DFT results

ThOTe [P4/nmm, no. 129] by r2SCAN+D4 → volume 21.8 Å3/atom [lab value: volume = 21.47 Å³/atom (diffraction)]
rock-salt PbTe [Fm-3m] by r2SCAN+rVV10, at 300 K with vibrations → volume 34.8 Å3/atom [lab value: volume = 33.36 Å³/atom (120 K, diffraction)]
ErVO4 [I41/amd] by BEEF-vdW → volume 13.5 Å3/atom [lab value: volume = 13.17 Å³/atom (diffraction)]
Ba6BiB3S12 [P21/c, no. 14] by vdW-DF2 → volume 27.9 Å3/atom [lab value: volume = 25.68 Å³/atom (293 K, diffraction)]
wolframite-type InNbO4 by rVV10 → volume 12.6 Å3/atom [lab value: volume = 11.96 Å³/atom (diffraction)]
YGa [Cmcm, no. 63] by r2SCAN → volume 23.9 Å3/atom [lab value: volume = 23.79 Å³/atom (diffraction)]
Cs3Nb2AsSe11 [Cc, no. 9] by optB88-vdW → volume 31.6 Å3/atom [lab value: volume = 31.08 Å³/atom (diffraction)]
Li2In2SiSe6 [Cc, no. 9] by r2SCAN → volume 25.9 Å3/atom [lab value: volume = 25.07 Å³/atom (296 K, diffraction)]
B1 BaS by PBE0 → volume 32.9 Å3/atom [lab value: volume = 32.58 Å³/atom (diffraction)]
Na2CdGe2S6 [Cc, no. 9] by PBE → volume 25.4 Å3/atom [lab value: volume = 23.93 Å³/atom (293 K, diffraction)]
chalcopyrite AgAlSe2 by AM05 → volume 24.3 Å3/atom [lab value: volume = 23.83 Å³/atom (diffraction)]
FeB-type YPt by PBE+D3 → volume 21.5 Å3/atom
1T-ZrS2 [P-3m1, no. 164] by r2SCAN0 → volume 23.9 Å3/atom
BaV2O5(SeO3) [Pnma, no. 62] by r2SCAN0 → volume 14.0 Å3/atom [lab value: volume = 14.02 Å³/atom (296 K, diffraction)]
TlAgSe2 [P-31m, no. 162] by optB88-vdW → volume 29.0 Å3/atom [lab value: volume = 28.01 Å³/atom (diffraction)]
Mn5Si3O12 [Ia-3d, no. 230] by revPBE → volume 10.9 Å3/atom [lab value: volume = 10.40 Å³/atom (diffraction)]
CaC2 [I4/mmm, no. 139] by MACE-MPA-0 (a learned potential that was trained on PBE), at its own relaxed structure and not DFT's → volume 16.4 Å3/atom [lab value: CaC2 (P-1): volume = 16.32 Å³/atom (diffraction)]
A15 Ti3Ir [Pm-3n] by rVV10 → volume 16.0 Å3/atom [lab value: volume = 15.71 Å³/atom (diffraction)]
D024 TiPd3 by revPBE+D3 → volume 14.2 Å3/atom [lab value: TiPd3 (Pm-3m): volume = 13.94 Å³/atom (diffraction)]
L12 HfRh3 by LDA → volume 14.4 Å3/atom [lab value: volume = 14.96 Å³/atom (diffraction)]
ErBiW2O9 [Pnma, no. 62] by r2SCAN+D3 → volume 13.4 Å3/atom [lab value: volume = 13.79 Å³/atom (293 K, diffraction)]
KOH [P21/c, no. 14] by PBEsol → volume 13.2 Å3/atom [lab value: volume = 14.04 Å³/atom (diffraction)]
rocksalt KF by MACE-MPA-0 (a learned potential that was trained on PBE), at its own relaxed structure and not DFT's → volume 19.9 Å3/atom [lab value: volume = 19.11 Å³/atom (diffraction)]
dimorphite (As4S3) by optB86b-vdW → volume 26.0 Å3/atom [lab value: volume = 26.08 Å³/atom (diffraction)]